First-principles data

NbAsO5 (P4/nmm) | GGA-PBEsol | static εr 15.4
strontium magnesium selenide Sr2MgSe3 (P-3m1, no. 164) | GGA-PBEsol | static εr 13.7
sodium platinum sulfide Na2PtS2 (Immm, no. 71) | GGA-PBEsol | static εr 14.3
Cs4WO5 (I4) | GGA-PBEsol | static εr 10.0
rubidium indium arsenide RbInAs (C2/m, no. 12) | GGA-PBEsol (remark: doubtful) | static εr 14.5
lithium nitride Li3N (P6/mmm, no. 191) | r²SCAN | static εr 9.8 [expt.: static permittivity 10.5 (in the basal plane, infrared reflectivity)]
As2Mg2O8Sr (P-3, no. 147) | GGA-PBEsol | static εr 9.0
B2BaO4 (R3c, no. 161), +2% strain along [0001], no Poisson relaxation | GGA-PBEsol | static εr 8.6 [expt.: unstrained B2BaO4 (β, R3c): static permittivity 8.1 (single crystal, along c, unclamped (constant stress))]